Calculated properties

Formula & Symmetry & Case & lab value & Method & Remark & Result \\
\hline
Ni2Pt2GeSi3 & Pm & - & - & GGA-PBEsol & - & shortest center-to-vertex distance in the Ni coordination polyhedron 2.267 angstrom; maximum first-shell Ni–neighbour separation r$_{max}$ 2.928 angstrom \\
TaNbAs$_2$ & R-3m & - & - & PET-OMAD-S (machine-learned potential) & - & mean atomic volume 17.8 Å3/atom \\
Sn$_2$GeTe$_4$Se$_2$ & - & sheet & - & r²SCAN & - & unit cell dimension a 3.860 angstrom; unit-cell parameter b 20.86 angstrom; nearest-neighbor distance averaged over all atoms 2.766 angstrom; thickness excluding van der Waals radii 3.588 angstrom \\
HfTi$_5$N$_6$ & P2/m & -2.4% biaxial strain parallel to (001) & - & GGA-PBEsol & - & unit cell dimension a 5.098 angstrom; unit-cell parameter b 2.947 angstrom; unit-cell edge length c 7.503 angstrom; mass density 7.393 g/cm³; nearest-neighbor distance averaged over all atoms 2.084 angstrom; shortest center-to-vertex distance in the Hf coordination polyhedron 2.153 angstrom \\
La$_2$RuAlO$_6$ & I4/m & +0.5% biaxial strain parallel to (001) & - & LDA & - & computed VBM–CBM gap 0.00 eV \\
Fe$_3$PdN & Pm-3m & - & - & MACE-MPA-0 (machine-learned potential) & - & longitudinal sound velocity v$_l$ (polycrystalline) 5.295 km s⁻¹; transverse acoustic velocity v$_T$ in polycrystalline form 2.888 km s⁻¹; θ$_D$ from elastic constants 427.5 K \\
BaV$_2$Nb$_2$O$_9$ & Cmc2$_1$ & - & - & PBE+U & - & largest local magnetic moment (spin contribution) 1.910 μ_B \\
AlB$_2$N$_3$ & Cm & - & - & GW (G₀W₀@PBE) & - & computed minimum direct energy gap 4.540 eV \\
chalcopyrite CdGeAs2 & I-42d & +1.5% biaxial strain in the (001) plane, other dimensions held & - & GGA-PBEsol & - & lowest Γ-point phonon frequency excluding acoustic modes (imaginary reported as negative) 45.18 1/cm \\
SbFeO$_3$ & P4mm & - & - & r²SCAN & doubtful: it includes the strain energy of another functional's geometry & E$_{form}$ -1.44 eV atom⁻¹ \\
KCd$_4$P$_3$ & R-3m & - & - & GGA-PBEsol & - & E$_{form}$ -0.18 eV atom⁻¹ \\
SnGe$_4$SiN$_8$ & R3m & - & - & GGA-PBEsol & - & elastic constant C$_{13}$ 89.48 GPa; elastic constant C$_{33}$ 501.1 GPa; elastic constant C$_{44}$ 126.8 GPa; ν (Hill average) 0.236; Vickers hardness predicted by an empirical model 22.20 GPa; longitudinal sound velocity v$_l$ (polycrystalline) 8.166 km s⁻¹ \\
Al$_2$TaNbO$_8$ & C2/m & - & - & GGA-PBE & - & mass density 5.952 g/cm³; nearest-neighbor distance averaged over all atoms 1.959 angstrom; unit cell dimension a 9.210 angstrom; unit-cell parameter b 6.000 angstrom; unit-cell edge length c 4.604 angstrom; lattice angle β of the conventional cell 91.33 degrees \\
ZrSnS$_3$Se & P3m1 & - & - & GW (G₀W₀@LDA) & - & computed VBM–CBM gap 0.78 eV \\
rock-salt TiN & Fm-3m & - & volume 9.49 Å³/atom (diffraction) & RPBE & - & mean atomic volume 9.8 Å3/atom \\
Sb$_2$SeTe$_2$ & R3m & +2% [11-20] uniaxial strain & unstrained Sb2SeTe2 (R-3m): volume 30.32 Å³/atom (302 K, diffraction) & vdW-DF-cx & - & mean atomic volume 31.1 Å3/atom \\